Task: estimate the PBEsol result for Ba4N2ClI (R-3m).
Answer: mean atomic volume 28.6 Å³/atom

Q: What does sX-LDA give for SrPtAl3 (I4mm)?
A: The mean atomic volume is 20.0 Å³/atom.

Q: What does PBEsol+D3(BJ) give for BaSnSeO6 (P312)?
A: The mean atomic volume is 14.9 Å³/atom.

Q: What does PBEsol give for TaRuIrCo (Pmmm)?
A: The mean atomic volume is 13.6 Å³/atom.

Task: estimate the r2SCAN+D3(BJ)-ATM result for In5Ga2P5As2 (R3m) ((0001) biaxial strain, ε = +1.5%).
Answer: mean atomic volume 25.2 Å³/atom

Task: estimate the LDA result for AgBi3O6 (P2/m).
Answer: mean atomic volume 14.9 Å³/atom

Q: What does vdW-DF3-opt2 give for Nb2W5 (R-3m) (-0.5% biaxial strain in the (0001) plane)?
A: The mean atomic volume is 16.2 Å³/atom.

Q: What does HSE06 give for Lu2Y2GaN5 (R-3m)?
A: The mean atomic volume is 13.0 Å³/atom.

In the lab, unstrained TiAu2 (I4/mmm) shows a volume of 16.74 Å³/atom (diffraction).
Q: What does MACE-MPA-0 (machine-learned potential) give for TiAu2 (I4/mmm) (+2.4% uniaxial deformation along [100])?
A: The mean atomic volume is 17.3 Å³/atom.

Q: What does MACE-MPA-0 (machine-learned potential) give for CaCu2Se2 (P-3m1)?
A: The mean atomic volume is 20.0 Å³/atom.

Q: What does r2SCAN give for trimagnesium dinitride (P6_3/mmc)?
A: The mean atomic volume is 12.5 Å³/atom.

Task: estimate the rVV10 result for Sn3S5Se (R3).
Answer: mean atomic volume 24.2 Å³/atom

Task: estimate the optPBE-vdW result for ZrTi2VGe2 (P4mm).
Answer: mean atomic volume 16.9 Å³/atom

Task: estimate the LDA result for SnBi2Te4 (R-3m).
Answer: mean atomic volume 32.4 Å³/atom

Task: estimate the PBE0 result for MgCd2SSe2 (P3m1).
Answer: mean atomic volume 21.2 Å³/atom

Q: What does optB88-vdW give for AuPSe2 (Pm)?
A: The mean atomic volume is 25.7 Å³/atom.

Q: What does LDA give for Zr2RhNiCu2Al2 (P-4m2)?
A: The mean atomic volume is 14.4 Å³/atom.

Q: What does r2SCAN+SOC give for TlMgAlCl6 (P312)?
A: The mean atomic volume is 27.2 Å³/atom.

Q: What does PET-OMAD-S (machine-learned potential) give for BaYAgS2Se (Cmcm)?
A: The mean atomic volume is 24.6 Å³/atom.

Q: What does r2SCAN give for Ca2Zn2OSe2F2 (I4/mmm)?
A: The mean atomic volume is 16.1 Å³/atom.

Task: estimate the BLYP result for Sr2Se3 (I4_1md).
Answer: mean atomic volume 31.0 Å³/atom

When RbScO2 (P63/mmc) at ambient pressure is measured, the volume is 14.63 Å³/atom (diffraction).
Q: What does rev-vdW-DF2 give for RbScO2 (P6_3/mmc) (at p = 6 GPa)?
A: The mean atomic volume is 13.9 Å³/atom.

Q: What does PET-MAD-S 1.6 (machine-learned potential) give for MoTa4NbC6 (P3m1)?
A: The mean atomic volume is 11.0 Å³/atom.

Task: estimate the PET-OMAD-S (machine-learned potential) result for CaMgZn2Bi2N6 (P1).
Answer: mean atomic volume 14.8 Å³/atom

Q: What does PBEsol give for GaAlPSb (Pmm2) ((010) biaxial strain, ε = +2%)?
A: The mean atomic volume is 25.0 Å³/atom.

Q: What does r2SCAN+SOC give for LuAl (Pm-3m) (+0.8% uniaxial deformation along [001])?
A: The mean atomic volume is 21.2 Å³/atom.

Q: What does r2SCAN give for CuAl3 (C2/c)?
A: The mean atomic volume is 14.7 Å³/atom.

Q: What does optB88-vdW give for W2AlGaS8 (Cm)?
A: The mean atomic volume is 19.0 Å³/atom.

Task: estimate the PET-OMat-S (machine-learned potential) result for Sc2SbSe (R-3m).
Answer: mean atomic volume 23.0 Å³/atom

Task: estimate the PBEsol result for NaLaScNbO6 (R3).
Answer: mean atomic volume 13.4 Å³/atom

Task: estimate the PBEsol result for Mg2AuRh (P4/mmm).
Answer: mean atomic volume 15.7 Å³/atom

Q: What does vdW-DF3-opt2 give for delafossite PtCoO2 (at p = 5 GPa)?
A: The mean atomic volume is 10.1 Å³/atom.